{"compound": "Ba2LaNbO6", "space_group": "C2/m, no. 12", "method": "rev-vdW-DF2", "atomic volume [Å^3/atom]": 16.1, "experimental value": "volume 16.10 Å³/atom (diffraction)"}
{"compound": "Sr2Au2MgO2Se2", "space_group": "I4/mmm, no. 139", "method": "MACE-MPA-0+D3(BJ) (machine-learned potential)", "remark": "without LO-TO splitting", "highest phonon wavenumber at q = 0 (without LO–TO splitting) [cm^-1]": 504}
{"compound": "hexagonal Ga2S3", "method": "r2SCAN+SOC", "theoretical direct band gap [eV]": 2.307, "experimental value": "Ga2S3 (Cc): band gap 2.8 eV"}
{"compound": "Ag2SnTeO6", "space_group": "R3, no. 146", "method": "HSE06 hybrid DFT", "atomic volume [Å^3/atom]": 14.1}
{"compound": "Hf3Ti6CN2", "space_group": "C2/m, no. 12", "method": "HSE03", "atomic volume [Å^3/atom]": 15.0}
{"compound": "Ba3Mg2Cu2Bi4", "space_group": "P-3m1, no. 164", "method": "DFT (PBEsol)", "theoretical VBM–CBM gap [eV]": 0.00}
{"compound": "ordered CdSe0.2Te0.8", "space_group": "I-4, no. 82", "method": "PET-OMAD-S (machine-learned potential)", "modulus of rigidity (Hill average) [GPa]": 13.42, "Hill-averaged Young's modulus [GPa]": 36.39, "elastic stiffness constant C11 [GPa]": 56.70, "elastic stiffness constant C12 [GPa]": 32.55, "elastic stiffness constant C13 [GPa]": 36.78, "elastic stiffness constant C33 [GPa]": 52.59}
{"compound": "ordered AlAs0.6Sb0.4", "space_group": "Imm2, no. 44", "system": "biaxial ε_∥ = +2%, (001) plane", "method": "r2SCAN meta-GGA", "longest Al bond length in the first coordination shell [Å]": 2.689, "ε_zz (z normal to the (001) plane) [%]": -1.953}
{"compound": "CdZn3Se4", "space_group": "Pm", "method": "vdW-DF2", "enthalpy of formation [eV atom⁻¹]": -0.70}
{"compound": "CsRbTeF6", "space_group": "P3", "system": "+1% biaxial strain in the (0001) plane", "method": "DFT-LDA", "E(ε) − E(0) [meV/atom]": 0.439, "avg. in-plane stress (+ = tension) [GPa]": 0.372}
{"compound": "hexagonal FeTe", "method": "PBEsol+DMFT", "largest long-lived d-shell local moment in the paramagnetic state [μ_B]": 1.139, "largest instantaneous d-electron local moment [μ_B]": 1.977, "mass enhancement factor": 2.576}
{"compound": "Ga2SiTe", "space_group": "I-42d, no. 122", "method": "r2SCAN meta-GGA", "remark": "doubtful", "total (electronic + ionic) dielectric constant": 14.7}